First-principles data

Compound, Symmetry, Functional, Result, experiment
Mo₃Co₃Al₂, R32, EAM (force field), elastic stiffness coefficient c44 58.88 GPa; Voigt-Reuss-Hill Poisson ratio ν_VRH 0.339; longitudinal sound velocity vl (polycrystalline) 5.326 km/s; aggregate shear-wave velocity VS 2.627 km/s; elastic Debye temperature θD 357.6 K, -
Ti₂CoAl₈, P4/mmm, MACE-MPA-0 (machine-learned potential), elastic stiffness coefficient c44 85.98 GPa; Voigt-Reuss-Hill Poisson ratio ν_VRH 0.244; longitudinal sound velocity vl (polycrystalline) 7.607 km/s; aggregate shear-wave velocity VS 4.427 km/s; elastic Debye temperature θD 589.6 K, -
T2-MgAl₂C₂, -, PET-OMAD-S (machine-learned potential), elastic stiffness coefficient c44 85.57 GPa; Voigt-Reuss-Hill Poisson ratio ν_VRH 0.239; longitudinal sound velocity vl (polycrystalline) 9.226 km/s; aggregate shear-wave velocity VS 5.404 km/s; elastic Debye temperature θD 793.9 K, -
SrAuNiZn, R3m, MACE-MPA-0 (machine-learned potential), elastic stiffness coefficient c44 8.15 GPa; Voigt-Reuss-Hill Poisson ratio ν_VRH 0.355; longitudinal sound velocity vl (polycrystalline) 3.098 km/s; aggregate shear-wave velocity VS 1.468 km/s; elastic Debye temperature θD 174.3 K, -
Sr₄SbAs, P4/mmm, PET-OMat-S (machine-learned potential), elastic stiffness coefficient c44 10.09 GPa; Voigt-Reuss-Hill Poisson ratio ν_VRH 0.289; longitudinal sound velocity vl (polycrystalline) 3.500 km/s; aggregate shear-wave velocity VS 1.905 km/s; elastic Debye temperature θD 189.3 K, -
SrAg₂Y, Fm-3m, DFT-PBEsol, elastic stiffness coefficient c44 23.96 GPa; ħω_p (directional average) 5.317 eV; direction-averaged resistivity scaling figure of merit (ρ0λ) 10.30 10⁻¹⁶ Ω m²; Voigt-Reuss-Hill Poisson ratio ν_VRH 0.319; longitudinal sound velocity vl (polycrystalline) 3.548 km/s; aggregate shear-wave velocity VS 1.828 km/s, -
TaNb, Fd-3m, DFT-PBEsol, elastic stiffness coefficient c44 49.96 GPa; Voigt-Reuss-Hill Poisson ratio ν_VRH 0.368; longitudinal sound velocity vl (polycrystalline) 4.582 km/s; aggregate shear-wave velocity VS 2.095 km/s; elastic Debye temperature θD 270.3 K, "TaNb (alloy, Im-3m): Debye temperature = 260 K (calorimetric, low-temperature specific heat)"
BaY2ZnSe5, I4/mcm, PET-MAD-S 1.6 (machine-learned potential), elastic stiffness coefficient c44 29.00 GPa; Voigt-Reuss-Hill Poisson ratio ν_VRH 0.280; longitudinal sound velocity vl (polycrystalline) 4.187 km/s; aggregate shear-wave velocity VS 2.316 km/s; elastic Debye temperature θD 261.9 K, -
K2InBiCl6, R3, SevenNet-l3i5 (machine-learned potential), elastic stiffness coefficient c44 6.34 GPa; Voigt-Reuss-Hill Poisson ratio ν_VRH 0.351; longitudinal sound velocity vl (polycrystalline) 2.666 km/s; aggregate shear-wave velocity VS 1.278 km/s; elastic Debye temperature θD 130.1 K, -
Be₂SnGeP₄, I-4, PET-OMAD-S (machine-learned potential), elastic stiffness coefficient c44 62.67 GPa; Voigt-Reuss-Hill Poisson ratio ν_VRH 0.240; longitudinal sound velocity vl (polycrystalline) 6.238 km/s; aggregate shear-wave velocity VS 3.647 km/s; elastic Debye temperature θD 456.1 K, -
Rh₃P₃I₅F, P31m, rVV10, elastic stiffness coefficient c44 6.84 GPa; Voigt-Reuss-Hill Poisson ratio ν_VRH 0.323, -
Ti3Mo3N4, P4mm, PET-OMat-S (machine-learned potential), elastic stiffness coefficient c44 65.21 GPa; Voigt-Reuss-Hill Poisson ratio ν_VRH 0.324; longitudinal sound velocity vl (polycrystalline) 7.372 km/s; aggregate shear-wave velocity VS 3.765 km/s; elastic Debye temperature θD 562.7 K, -
LiFe₂SiP, I4mm, SevenNet-l3i5 (machine-learned potential), elastic stiffness coefficient c44 54.39 GPa; Voigt-Reuss-Hill Poisson ratio ν_VRH 0.334; longitudinal sound velocity vl (polycrystalline) 7.225 km/s; aggregate shear-wave velocity VS 3.611 km/s; elastic Debye temperature θD 507.6 K, -
ZrTaNb, P3m1, PET-OMat-S (machine-learned potential), elastic stiffness coefficient c44 34.60 GPa; Voigt-Reuss-Hill Poisson ratio ν_VRH 0.398; longitudinal sound velocity vl (polycrystalline) 4.120 km/s; aggregate shear-wave velocity VS 1.697 km/s; elastic Debye temperature θD 211.8 K, -
TiNb2Si2C5, P3m1, SevenNet-0 (machine-learned potential), elastic stiffness coefficient c44 30.98 GPa; Voigt-Reuss-Hill Poisson ratio ν_VRH 0.383; longitudinal sound velocity vl (polycrystalline) 7.810 km/s; aggregate shear-wave velocity VS 3.402 km/s; elastic Debye temperature θD 493.7 K, -
Pd7In, I4/mmm, PET-MAD-S 1.6 (machine-learned potential), elastic stiffness coefficient c44 68.28 GPa; Voigt-Reuss-Hill Poisson ratio ν_VRH 0.375; longitudinal sound velocity vl (polycrystalline) 4.306 km/s; aggregate shear-wave velocity VS 1.926 km/s; elastic Debye temperature θD 259.9 K, -
NaInTe₂, P-4m2, PET-MAD-S 1.6 (machine-learned potential), elastic stiffness coefficient c44 4.08 GPa; Voigt-Reuss-Hill Poisson ratio ν_VRH 0.389, -
KRhSSe, R3m, PET-MAD-S 1.6 (machine-learned potential), elastic stiffness coefficient c44 30.07 GPa; Voigt-Reuss-Hill Poisson ratio ν_VRH 0.272; longitudinal sound velocity vl (polycrystalline) 4.663 km/s; aggregate shear-wave velocity VS 2.610 km/s; elastic Debye temperature θD 310.9 K, -
MgAuZn₂, I-4m2, PET-OMat-S (machine-learned potential), elastic stiffness coefficient c44 28.41 GPa; Voigt-Reuss-Hill Poisson ratio ν_VRH 0.387; longitudinal sound velocity vl (polycrystalline) 3.441 km/s; aggregate shear-wave velocity VS 1.479 km/s; elastic Debye temperature θD 195.3 K, -
La₂PtSe, R-3m, MACE-MPA-0 (machine-learned potential), elastic stiffness coefficient c44 27.96 GPa; Voigt-Reuss-Hill Poisson ratio ν_VRH 0.328; longitudinal sound velocity vl (polycrystalline) 3.407 km/s; aggregate shear-wave velocity VS 1.725 km/s; elastic Debye temperature θD 187.7 K, -
TiPd2Zn, I4/mmm, PET-OMAD-S (machine-learned potential), elastic stiffness coefficient c44 80.84 GPa; Voigt-Reuss-Hill Poisson ratio ν_VRH 0.336, -
BaMgTe2, R-3m, PET-OMAD-S (machine-learned potential), elastic stiffness coefficient c44 23.04 GPa; Voigt-Reuss-Hill Poisson ratio ν_VRH 0.289; longitudinal sound velocity vl (polycrystalline) 3.470 km/s; aggregate shear-wave velocity VS 1.889 km/s; elastic Debye temperature θD 195.6 K, -
La₃AlO, P4/mmm, MACE-MPA-0 (machine-learned potential), elastic stiffness coefficient c44 31.50 GPa; Voigt-Reuss-Hill Poisson ratio ν_VRH 0.332; longitudinal sound velocity vl (polycrystalline) 3.654 km/s; aggregate shear-wave velocity VS 1.831 km/s; elastic Debye temperature θD 210.8 K, -
LaYCu₂Ga₂, P-3m1, PET-MAD-S 1.6 (machine-learned potential), elastic stiffness coefficient c44 26.18 GPa; Voigt-Reuss-Hill Poisson ratio ν_VRH 0.318; longitudinal sound velocity vl (polycrystalline) 4.005 km/s; aggregate shear-wave velocity VS 2.068 km/s; elastic Debye temperature θD 251.1 K, -